[rSCAN] zinc-blende gallium(III) phosphide (F-43m), under biaxial strain of +1.5% in the (001) plane: V/N = 20.9 Å³ per atom; vs experiment: unstrained GaP (F-43m): volume 20.24 Å³/atom (diffraction)
[PBEsol] cubic Sc4NiPd3Sb4 (P-43m): V/N = 20.2 Å³ per atom